NbO5V in P2/m, monoclinic by PET-OMat-S (machine-learned potential) => highest zone-centre vibration of the computed cell 987.5 cm⁻¹
ordered Sn0.25Ge0.375Si0.375 in P3m1, trigonal, In-on-Ge substitution (site 3 of 3), on 1 of 12 sublattice sites by PBEsol (remark: doubtful) => net spin moment of the cell 0.244 μB, largest spin moment on one atom 0.013 μB
Sb in C2/m, monoclinic, substitutional Ge impurity, biaxial ε_∥ = +0.75% on (11-20), 3.12% Ge by PBEsol => lattice constant a 7.527 Å, lattice constant b 4.268 Å, lattice constant c 4.474 Å, mean distance from the doped site to its 6 nearest neighbours 3.009 Å, change in volume per atom -1.062 %
tetragonal S2Si (110) surface in I-42d, tetragonal, 9.5-Å-thick slab by PBEsol => electron affinity 4.31 eV
ordered In0.4Ga0.2Al0.4As (11-20) surface in R3m, rhombohedral, 6.2-Å-thick slab by MACE-MPA-0 (machine-learned potential) => surface energy 0.52 J/m2
3R-NbS2, free-standing 2D crystal, number of layers: 1 by LDA => work function 6.32 eV
BiSbSeTe2 in R3m, rhombohedral, free-standing 2D crystal, thickness of 3 layers by r2SCAN+D3(BJ) (remark: doubtful: it includes the strain energy of another functional's geometry) => cleavage energy 0.36 J/m2
AlN3ScY (11-20) surface in P3m1, trigonal, 4.8-Å-thick slab by PBEsol => mean distance to the nearest neighbour 2.048 Å, distance between the film's outermost nuclei 3.458 Å, shortest distance between two atoms 1.858 Å
N3NbZr2 in P-3m1, trigonal by PBEsol => lattice constant a 3.176 Å, lattice constant c 7.782 Å
BiSbTe3, Pb substituting for Sb in a sheet, under +3% of biaxial strain in its plane, 14.3% Pb by PBEsol (remark: doubtful) => work function 5.21 eV
NaLiNb2O6 in R3, Cl substituting for O (site 1 of 2), 1 in 24 by PBEsol0 => calculated widest gap near the Fermi level 3.386 eV, calculated gap between filled and empty levels 2.349 eV, net spin moment of the cell 1 μB, largest spin moment on one atom 0.224 μB
CuO in P42/mmc, tetragonal, neutral H at an interstitial site, 32-atom supercell, O-rich conditions by LDA (remark: doubtful: it includes the strain energy of another functional's geometry) => defect formation energy -0.10 eV
AlGaSe4Zn in I-4, tetragonal, neutral Ga antisite on the Al site, 35 atoms/cell by r2SCAN => mean outward shift of the defect site's first shell of neighbours 0.020 Å, largest shift of a host atom 0.027 Å
TaWSi4 in Cmmm by PET-OMat-S (machine-learned potential) => energy of formation -0.35 eV/atom
WMoCuAl5 in P4/mmm, neutral Cu vacancy, 32-atom cell, from the pure elements by r2SCAN+rVV10 (remark: doubtful: it includes the strain energy of another functional's geometry) => defect formation energy 1.62 eV
MnPdTe2 (10-10) surface in P-3m1, trigonal, 7.1-Å-thick slab by LDA => density of states within about 0.2 eV of the Fermi level 0.595 states/eV per atom, spin polarisation near the Fermi level 18.06 %, largest spin moment on one atom 3.669 μB
K2O7Pb2Si2 (10-10) surface in P-3, trigonal, 9.9-Å-thick slab by PBE => surface energy 0.41 J/m2
fcc Ag (001) surface, 8.3-Å-thick slab by LDA (remark: doubtful: it includes the strain energy of another functional's geometry) => surface energy 1.24 J/m2; vs observed: Ag (Fm-3m): mean surface energy 1.14 J/m² (crystal-vapor)
NiAs-type PV (10-10) surface, 10.7-Å-thick slab by PBE => calculated band gap 0.00 eV
ordered AlP0.75As0.25 in Cm, monoclinic by PBE+D3(BJ) (remark: doubtful) => mean electron mass 0.32 m_e
rock-salt NZr, neutral N vacancy, 32 atoms/cell by PBEsol+D3(BJ)-ATM => density of states within about 0.4 eV of the Fermi level 0.344 states/eV per atom
ordered PbSi1.5Ge2.5 in I-4m2, tetragonal, P-on-Ge substitution (site 1 of 3), 20% P substitution by PBEsol => lattice constant a 4.122 Å, lattice constant c 28.88 Å, mean distance from the doped site to its 4 nearest neighbours 2.512 Å, change in volume per atom -1.453 %
MgCl2 in Pmma, sheet, 1 layer by HSE06 => calculated band gap 6.07 eV; vs observed: bulk MgCl2 (R-3m): band gap 7.5 eV (estimated from Cl K X-ray emission and absorption spectra)
Co3Ni2Ru (110) surface in Pmmm, orthorhombic, 6.1-Å-thick slab by r2SCAN (remark: doubtful) => work function 5.02 eV